DFT results

half-Heusler TiNiSn (space group F-43m, #216) / r2SCAN+D4 / longitudinal speed of sound: 5.77 km/s / transverse speed of sound: 3.26 km/s / Debye temperature: 420 K; vs experiment: Debye temperature = 417 K (calorimetric, low-temperature specific heat)
rock-salt LiCl / PBE / longitudinal speed of sound: 5.35 km/s / transverse speed of sound: 3.14 km/s / Debye temperature: 400 K; vs experiment: longitudinal speed of sound = 5.256 km/s (rock salt, 295 K, Hill average of single-crystal constants, ultrasonic pulse), transverse speed of sound = 3.06 km/s (at 298 K), Debye temperature = 422 K (calorimetric, limit T to 0 K)